pyrite-type HAlO<sub>2</sub>, F-on-O substitution, 1 in 16
functional: HSE06+D3(BJ)
calculated largest E<sub>g</sub> near the Fermi energy: 4.541 eV
calculated E<sub>LUMO</sub> − E<sub>HOMO</sub>: 1.228 eV
M<sub>tot</sub> per cell: 1 μ_B
highest spin moment of any atom: 0.118 μ_B

HgAlInS<sub>2</sub>Se<sub>2</sub> (C2), Ag-on-Hg substitution, 1 in 5
functional: PBEsol0
calculated largest E<sub>g</sub> near the Fermi energy: 1.381 eV
calculated E<sub>LUMO</sub> − E<sub>HOMO</sub>: 1.218 eV
M<sub>tot</sub> per cell: 1 μ_B
highest spin moment of any atom: 0.165 μ_B

Sc<sub>2</sub>AlN<sub>3</sub> (I4/mmm)
functional: DFT-PBE
calculated largest E<sub>g</sub> near the Fermi energy: 0.291 eV
calculated E<sub>LUMO</sub> − E<sub>HOMO</sub>: 0.291 eV

WMoSe<sub>2</sub>S<sub>2</sub> (P-6m2), neutral antisite W on the Se sublattice, 24-atom cell
functional: DFT-HSE06
remark: doubtful: the k-mesh, or the interpolation on it, may be too coarse
calculated largest E<sub>g</sub> near the Fermi energy: 0.702 eV
calculated E<sub>LUMO</sub> − E<sub>HOMO</sub>: 0.000 eV
M<sub>tot</sub> per cell: 0.500 μ_B
highest spin moment of any atom: 0.605 μ_B
lab value: WMoSe2S2 (alloy, P63/mmc): optical gap 1.74 eV (nanostructure, UV-Vis absorbance)

BaSrTi<sub>2</sub>O<sub>6</sub> (Pmm2), Hf-on-Ti substitution (site 1 of 2), 1 in 8
functional: MS2
calculated largest E<sub>g</sub> near the Fermi energy: 2.479 eV
calculated E<sub>LUMO</sub> − E<sub>HOMO</sub>: 2.479 eV
lab value: Ba0.5Sr0.5TiO3 (alloy, Pm-3m): optical gap 3.2 eV (film, spin-coated at 8000 rpm on Si, annealed at 850 C, Tauc plot from reflectance)

CuCrS<sub>2</sub> (R3m), Mn-on-Cr substitution, 1 in 7
functional: r2SCANh
calculated largest E<sub>g</sub> near the Fermi energy: 0.794 eV
calculated E<sub>LUMO</sub> − E<sub>HOMO</sub>: 0.000 eV
M<sub>tot</sub> per cell: 22 μ_B
highest spin moment of any atom: 4.169 μ_B
lab value: CuCrS2 (R3m): band gap 0.83 eV (nanostructure, UV-vis-NIR absorption)

InAlSb2 (P-4m2), neutral Al-on-In antisite, 32-atom cell
functional: DFT-PBEsol
calculated largest E<sub>g</sub> near the Fermi energy: 0.533 eV
calculated E<sub>LUMO</sub> − E<sub>HOMO</sub>: 0.533 eV

ordered GaSe<sub>0.75</sub>S<sub>0.25</sub> (Pm)
functional: DFT-HSE06
calculated largest E<sub>g</sub> near the Fermi energy: 2.028 eV
calculated E<sub>LUMO</sub> − E<sub>HOMO</sub>: 2.028 eV